At the PBEsol level, the (11-20) surface of Zr3C2 (space group R-3m) (5.0 Å film) shows a calculated E_g of 0.00 eV.
At the PBEsol level, the ordered Cd0.2Hg0.8Te (100) surface (space group Imm2) (thickness t = 9.2 Å) shows a calculated E_g of 0.75 eV. In experiments on bulk Cd0.2Hg0.8Te (alloy, F-43m), the band gap is 0.15 eV (295 K, standard empirical value).
At the HSE06 level, a slab model of the (110) surface of BaCaZn (ca. 11 Å thick, outermost barium exchanged for europium) shows a calculated E_g of 0.00 eV.
According to HSE03, the SrAuAs (110) surface (space group I4_1md) (thickness t = 4.6 Å) has a calculated E_g of 0.35 eV.
According to HISS, the Ir2AuZn3 (110) surface (space group P4/mmm) (thickness t = 8.7 Å) has a calculated E_g of 0.00 eV.
At the HSE06 level, Pd2Au2Bi (space group P4/mbm) shows a calculated E_g of 0.00 eV.
According to HSE06, the LaNi2BiAs (100) surface (space group P4/nmm) (thickness t = 4.4 Å) has a calculated E_g of 0.00 eV.
According to HSE06, BaNiGa2 (space group P21/m) has a calculated E_g of 0.00 eV.
According to HSEsol, CsAuH3 (space group I4/mmm) has a calculated E_g of 3.68 eV.
At the HISS+SOC level, the (10-10) surface of Y2Pt4InGa (space group P-3m1) (7.7 Å film) shows a calculated E_g of 0.00 eV.
At the LDA level, Mo3InS3 (space group P63/m) shows a calculated E_g of 0.00 eV.
According to HSEsol, the (100) surface of In2GaAs2Sb (space group I-4m2) (4.3 Å film) has a calculated E_g of 1.24 eV.
At the mBJ level, LuScH2O2Se2 (space group Pm) shows a calculated E_g of 2.38 eV.
According to PBEsol, the Ra2AuO3 (010) surface (space group Immm) (thickness t = 8.9 Å) has a calculated E_g of 1.55 eV.
According to r²SCAN+rVV10, ScGeBiTe4 (space group R3m) has a calculated E_g of 0.82 eV.
At the r2SCAN level, the K2MgH3F (010) surface (space group Immm) (thickness t = 10.1 Å) shows a calculated E_g of 3.11 eV.
According to HSE06, BiSF (space group P6_3mc) has a calculated E_g of 2.34 eV.
At the HSE06 level, the Y3Se2 (11-20) surface (space group R-3c) (thickness t = 13.7 Å) shows a calculated E_g of 0.00 eV.
According to r2SCAN, the MnPd4 (110) surface (space group I4/m) (thickness t = 4.3 Å) (remark: not the ground state) has a calculated E_g of 0.00 eV.
According to HSE03, the YScN2 (010) surface (space group C2/m) (thickness t = 9.9 Å) has a calculated E_g of 1.45 eV.
At the HSE06 level, a (10-10) film of ScRuIn (about 11 Å thick (on the ordered crystal's own axes), with Si for the outermost In) shows a calculated E_g of 0.00 eV.
According to r2SCAN, BaInAgSSe2 (space group Cmcm) has a calculated E_g of 0.58 eV.
At the HISS level, iron disilicide (space group P4/mmm) shows a calculated E_g of 0.00 eV. In the lab, FeSi2 (β, Cmce) shows a band gap of 0.87 eV (pseudo-direct, approximate).
According to HSE06, Au4Cu2Zn3 (space group C2/m) has a calculated E_g of 0.00 eV.
According to HISS, the MgZn2Te3 (110) surface (space group C222_1) (thickness t = 17.7 Å) has a calculated E_g of 2.93 eV.
At the r²SCAN+SOC level, Nb2W6Mo3 (space group C2/m) shows a calculated E_g of 0.00 eV.
According to HSE06, WSnS2Se2 (space group Cm) has a calculated E_g of 0.00 eV.
At the r2SCAN level, the (010) surface of CaNb2O6 (space group C2/m) (5.7 Å film) shows a calculated E_g of 3.83 eV.
According to PBEsol+DMFT, CoAs2O6 (space group P-31m) (remark: not the ground state) has a calculated E_g of 3.19 eV.
According to HISS, the Ti2Rh (110) surface (space group I4/mmm) (thickness t = 10.7 Å) has a calculated E_g of 0.00 eV. Measurements on bulk Ti2Rh (phase not stated) find a band gap of 0 eV (a metal, no gap).
According to PBEsol+DMFT, CoFe2Se4 (space group C2/m) has a calculated E_g of 0.00 eV.
According to HSE06, a slab model of the (001) surface of ScZr8 (approximately 9 Å thick) has a calculated E_g of 0.00 eV.